Within DFT (r2SCAN), HfZrO4 (I-4m2) (at 7.5 GPa) is found to have a volume of 13.6 Å³ per atom.
Ba2Ge3Si (P-6m2) was studied in optPBE-vdW, where its volume equals 28.5 Å³ per atom.
Within WC, ScFeGa5 (P4/mmm) is found to have a volume of 15.8 Å³ per atom.
CoRhSi4 (I422) was studied in DFT (PBEsol), where its volume equals 12.9 Å³ per atom.
Within optB88-vdW, MoPt (P-6m2) is found to have a volume of 15.6 Å³ per atom.
Li2GeMoN4 (I-4) was studied in hybrid DFT (HSE06), where its volume equals 11.8 Å³ per atom.
Ti3NiRh2 (P4/mmm) was studied in hybrid DFT (HSE06), where its volume equals 14.2 Å³ per atom.
Within hybrid DFT (HSE06), MgCN2 (C2/m) is found to have a volume of 10.9 Å³ per atom.
Measurements on VO2 (P21/c) find a volume of 9.79 Å³/atom (diffraction). VO2 (vanadium dioxide) (Fm-3m) was studied in DFT (r2SCAN), where its volume equals 8.7 Å³ per atom.
TaMo3Au2 (Amm2) was studied in hybrid DFT (HSE06), where its volume equals 16.3 Å³ per atom.
CaCo2SiSb (I4mm) (-2.4% biaxial strain in the (001) plane) was studied in DFT (r2SCAN), where its volume equals 16.7 Å³ per atom.
Within DFT (PBEsol), YSc4InN6 (Pm) is found to have a volume of 11.9 Å³ per atom.
Within vdW-DF-cx, MgPtPd2 (P4/mmm) is found to have a volume of 15.1 Å³ per atom.
ScNi4Pb (Cmmm) was studied in optB86b-vdW, where its volume equals 14.9 Å³ per atom.
Measurements on Ba2LaRuO6 (P-1) at ambient pressure find a volume of 15.59 Å³/atom (diffraction). Ba2LaRuO6 (P-1) (16 GPa) was studied in DFT (PBEsol) (remark: not the ground state), where its volume equals 13.9 Å³ per atom.
TiCuB (Cmcm) (-0.75% biaxial strain in the (001) plane) was studied in DFT (PBEsol), where its volume equals 10.5 Å³ per atom.